First-principles data

formula  symmetry  case  functional  remark  result  lab value
ZrNbAg12Sb2  I4/mmm  in the unit cell of ZrNbPd12Sb2  r2SCAN  -  density of states within about 0.4 eV of the Fermi energy 0.567 states/eV per atom; Hill shear modulus 36.55 GPa; polycrystalline Young's modulus (Hill) 103.9 GPa; second-order elastic constant C11 233.4 GPa; second-order elastic constant C12 216.2 GPa; second-order elastic constant C13 202.9 GPa  -
NaLaNiCuAs2  P-6m2  -1.6% biaxial strain parallel to (0001)  HSE06  -  density of states within about 0.4 eV of the Fermi energy 0.253 states/eV per atom; E(ε) − E(0) 6.718 meV atom⁻¹; avg. in-plane stress (+ = tension) -3.395 GPa  -
SnCdGe2As4  P1  -  r2SCAN  -  density of states within about 0.4 eV of the Fermi energy 0.194 states/eV per atom  -
Cu3SbSe4  Pc  -  BLYP  -  density of states within about 0.4 eV of the Fermi energy 0.547 states/eV per atom  -
Ta4FeP  P4/mcc  -  vdW-DF-cx  -  density of states within about 0.4 eV of the Fermi energy 0.826 states/eV per atom  -
MnTl12  Im-3  -  r2SCAN  -  density of states within about 0.4 eV of the Fermi energy 0.517 states/eV per atom; spin polarization around the Fermi energy -9.41 %; highest spin magnetic moment among all atomic sites 4.362 μ_B  -
Cu9AuSn2  P4/mmm  in the unit cell of Pd9AuSn2  HISS  -  density of states within about 0.4 eV of the Fermi energy 0.259 states/eV per atom  -
Lu6O3N2  C2/m  -  HSE12  -  density of states within about 0.4 eV of the Fermi energy 0.268 states/eV per atom  -
Ta16Cu2Au2AlGa3  I422  P = 3 GPa  PBEsol  -  density of states within about 0.4 eV of the Fermi energy 0.666 states/eV per atom  -
TaSn2PtS8  P2/m  +1% biaxial strain in the (001) plane  revTPSS  doubtful: the average over energy may be far from the value at the Fermi level itself, and can even change the other way  density of states within about 0.4 eV of the Fermi energy 0.233 states/eV per atom  -
Fe2Ti3O8  C2/m  -  r2SCAN  -  density of states within about 0.4 eV of the Fermi energy 0.213 states/eV per atom; spin polarization around the Fermi energy -85.27 %; highest spin magnetic moment among all atomic sites 3.695 μ_B  -
Co2Pt2Ni7  C2/m  -  r2SCAN  -  density of states within about 0.4 eV of the Fermi energy 1.044 states/eV per atom; spin polarization around the Fermi energy -69.85 %; highest spin magnetic moment among all atomic sites 1.964 μ_B  -
TiSn2NbS8  P3m1  -  r2SCAN+D3(BJ)  -  density of states within about 0.4 eV of the Fermi energy 0.265 states/eV per atom; Hill shear modulus 26.43 GPa; polycrystalline Young's modulus (Hill) 65.07 GPa; second-order elastic constant C11 149.3 GPa; second-order elastic constant C12 35.67 GPa; second-order elastic constant C13 10.67 GPa  -
Nb2WSi3C6  P3m1  -  LDA  -  density of states within about 0.4 eV of the Fermi energy 0.392 states/eV per atom  -
Ti2Se3Te  P-6m2  uniaxial strain ∥ [0001]: +1.2%  rSCAN  -  density of states within about 0.4 eV of the Fermi energy 0.553 states/eV per atom  -
Ca7Bi3O2  I4/mmm  +0.8% biaxial strain in the (001) plane  r2SCAN+D3(BJ)  -  density of states within about 0.4 eV of the Fermi energy 0.405 states/eV per atom; E(ε) − E(0) 0.768 meV atom⁻¹; avg. in-plane stress (+ = tension) 0.585 GPa  -
Ni2Mo3O8  P63mc  +2% biaxial strain parallel to (0001)  MS-PBEl  doubtful: a label or description may not fit the structure that was computed  density of states within about 0.4 eV of the Fermi energy 0.298 states/eV per atom; spin polarization around the Fermi energy -53.14 %; highest spin magnetic moment among all atomic sites 1.645 μ_B  unstrained Ni2Mo3O8 (hexagonal, polar honeycomb M2Mo3O8 type, P63mc): ordered moment 1.47 μB (single crystal, for Ni, 2 K, single-crystal neutron diffraction)
HfZrTi2Nb4Ge4  Amm2  uniaxial strain ∥ [100]: +1%  r2SCAN  -  density of states within about 0.4 eV of the Fermi energy 0.537 states/eV per atom; E(ε) − E(0) 1.502 meV atom⁻¹; uniaxial stress σ (positive in tension) 2.779 GPa  -
anticotunnite Mg2Si  -  uniaxial strain ∥ [001]: -1.6%  HSE06  -  density of states within about 0.4 eV of the Fermi energy 0.124 states/eV per atom  -
NbIrSi  Pnma  -  WC  -  density of states within about 0.4 eV of the Fermi energy 0.397 states/eV per atom  -
Rh4PtNi  Pm  -  PBEsol  -  density of states within about 0.4 eV of the Fermi energy 1.710 states/eV per atom; spin polarization around the Fermi energy -6.47 %; highest spin magnetic moment among all atomic sites 0.718 μ_B  -
Zr4CoRh5Sn4  Pm  -  HSE06  doubtful: the average over energy may be far from the value at the Fermi level itself, and can even change the other way  density of states within about 0.4 eV of the Fermi energy 0.231 states/eV per atom  -
MnCo2Ni9  P4/mmm  P = 4 GPa  AM05  doubtful  density of states within about 0.4 eV of the Fermi energy 1.274 states/eV per atom  -
CaCu2O3  Pmmn  uniaxial strain ∥ [100]: +3%  HISS  -  density of states within about 0.4 eV of the Fermi energy 0.195 states/eV per atom; E(ε) − E(0) 5.592 meV atom⁻¹; uniaxial stress σ (positive in tension) 4.958 GPa  -